Calculated properties

- Li2HPS4 [P1], -3% uniaxial deformation along [100]: HSE06 volume 19 Å³ per atom
- Ni3InSn2 [P6/mmm]: r2SCAN density of states within about 0.2 eV of the Fermi level 0.348 states/eV per atom
- LaCdPS [R-3m], +5.4% shear strain between [0001] and [1-100]: optB88-vdW mean electron effective mass 0.18 electron masses
- VNiSi [P63/mmc]: PBEsol formation energy -0.6 eV per atom
- AlBNAs [P3m1]: HSE06 theoretical band gap 0.0 eV
- Rb3TlNa2Li2Te4 [Fmm2]: B3LYP theoretical band gap 3.2 eV
- PdNi5 [P4/mmm], NSP calculation: HSE06 theoretical band gap 0.0 eV
- SrLiH3 [Pm-3m], lattice parameters set to LiBaH3 values: PBEsol mean distance to the nearest neighbour 2.138 Å, mean distance from the Sr site to its 12 nearest neighbours 2.792 Å
- Sn2Ba [P6/mmm]: r2SCAN volume 36 Å³ per atom [experiment: Sn2Ba (P-3m1): volume = 34.65 Å³/atom (293 K, diffraction)]
- CoFeSn2Zr2 [P4212]: PBEsol density of states within about 0.4 eV of the Fermi level 0.706 states/eV per atom, spin polarisation near the Fermi level -27.92 %, largest spin moment on one atom 1.233 μB
- Ru4Ti3 [I4/mmm], lattice parameters set to Ti3Cu4 values: PBEsol+SOC theoretical band gap 0.0 eV
- ordered Sc0.5Ga0.5YN2 [Cmmm]: r2SCAN volume 13 Å³ per atom
- GaNi2Co [P4/mmm]: PBEsol density of states within about 0.2 eV of the Fermi level 1.075 states/eV per atom, mean Fermi velocity 2.078 10⁵ m/s, spin polarisation near the Fermi level -68.85 %, largest spin moment on one atom 1.231 μB
- La2Ni3 [Cmce], -1% uniaxial strain along [001]: r2SCAN density of states within about 0.2 eV of the Fermi level 0.827 states/eV per atom, energy relative to the unstrained cell 0.213 meV/atom, uniaxial stress, positive in tension -0.322 GPa
- Ni7Co5 [Cmmm]: MACE-MPA-0 (machine-learned potential) formation energy 0.0 eV per atom
- HfSiO4 [Cmmm], ε_biax = -2.4% in the (010) plane: LDA mean electron effective mass 0.59 electron masses